First-principles data

monoclinic GaSc₂InN₄ [P2/m, #10] by r²SCAN => computed smallest direct gap 2.247 eV
cubic perovskite BaMoO₃ [Pm-3m, #221] by PBEsol+U => Poisson's ratio (Hill average) 0.291, longitudinal speed of sound in a polycrystal 6.711 km/s, transverse speed of sound in a polycrystal 3.642 km/s, elastic Debye temperature 516.0 K
cubic Ca₆Zn₂N [Fm-3m, #225] by r²SCAN+rVV10 (remark: doubtful: it includes the strain energy of another functional's geometry) => formation energy -0.38 eV/atom
Cs2Cd2AsBi [P4mm] by revTPSS => formation energy -0.35 eV/atom
orthorhombic CoNi₄Cu₃ [Cmmm, #65] by r²SCAN => density 9.221 g/cm³, mean distance to the nearest neighbour 2.454 Å, lattice constant a 6.853 Å, lattice constant b 7.146 Å, lattice constant c 3.562 Å, mean distance from the Cu site to its 12 nearest neighbours 2.492 Å
tetragonal WFe₃Ni₄ [I4/mmm, #139], external pressure of 8 GPa by GGA-PBEsol => density of states within about 0.2 eV of the Fermi level 0.994 states/eV per atom, spin polarisation near the Fermi level -23.54 %, largest spin moment on one atom 2.411 μB
orthorhombic Cl [Cmce, #64] by HSE06+D3 => volume 31.5 Å³/atom; vs experimental value: volume 29.05 Å³/atom (diffraction)
tetragonal AlNbC₂ [P4/mmm, #123] by LDA+SOC => density of states within about 0.2 eV of the Fermi level 0.246 states/eV per atom, mean Fermi velocity 4.673 10⁵ m/s